{"formula": "Sr2AuIn3 (010) surface", "sg": "#8", "case": "film thickness 4.9 Å", "xc": "DFT (PBEsol)", "computed bandgap [eV]": 0.00}
{"formula": "Sc2IrAg (110) surface", "sg": "#225", "case": "film thickness 4.6 Å", "xc": "hybrid DFT (HSE06)", "computed bandgap [eV]": 0.00}
{"formula": "Cd4AsSe2I (100) surface", "sg": "#121", "case": "film thickness 15.6 Å", "xc": "HISS", "computed bandgap [eV]": 1.94}
{"formula": "ordered W0.75Mo0.25S2", "sg": "#6", "xc": "rev-vdW-DF2", "computed bandgap [eV]": 0.94, "lab value": "W0.75Mo0.25S2 (alloy, P63/mmc): band gap 2.27 eV (1 layer, 300 K, scanning tunnelling spectroscopy)"}
{"formula": "Ca3Pd2Sn3", "sg": "C2/m", "xc": "DFT (r2SCAN)", "computed bandgap [eV]": 0.00}
{"formula": "HgZn2O3 (010) surface", "sg": "#43", "case": "film thickness 10.2 Å", "xc": "DFT (r2SCAN)", "computed bandgap [eV]": 0.77}
{"formula": "V3Ru3Ga2", "sg": "#160", "xc": "DFT (r2SCAN)", "computed bandgap [eV]": 0.00}
{"formula": "Zr3NbS8", "sg": "R-3m", "case": "sheet, 2 layers", "xc": "HSE12s", "computed bandgap [eV]": 0.00}
{"formula": "BaCuSi", "sg": "P213", "xc": "HISS", "computed bandgap [eV]": 0.00}
{"formula": "TaNb2Mn3", "sg": "P4/mmm", "xc": "DFT (PBEsol)", "computed bandgap [eV]": 0.00}
{"formula": "Hf2Pt2InSb", "sg": "#122", "xc": "hybrid DFT (HSE06)", "computed bandgap [eV]": 1.18}
{"formula": "InAlS2", "sg": "P-1", "xc": "DFT (r2SCAN)", "computed bandgap [eV]": 0.89}
{"formula": "La5SiTe4", "sg": "I4/m", "xc": "r2SCAN+SOC", "computed bandgap [eV]": 0.00}
{"formula": "FePt2Au", "sg": "#166", "xc": "DFT (PBEsol)", "computed bandgap [eV]": 0.00}
{"formula": "Ca2PdAu (110) surface", "sg": "#225", "case": "film thickness 5.0 Å", "xc": "DFT (r2SCAN)", "computed bandgap [eV]": 0.00}
{"formula": "Cr2B (dichromium boride)", "sg": "#140", "case": "(101) surface plane, film thickness 6.5 Å", "xc": "DFT (r2SCAN)", "computed bandgap [eV]": 0.00, "lab value": "bulk Cr2B (tetragonal, I4/mcm): band gap 0 eV (metallic, no gap)"}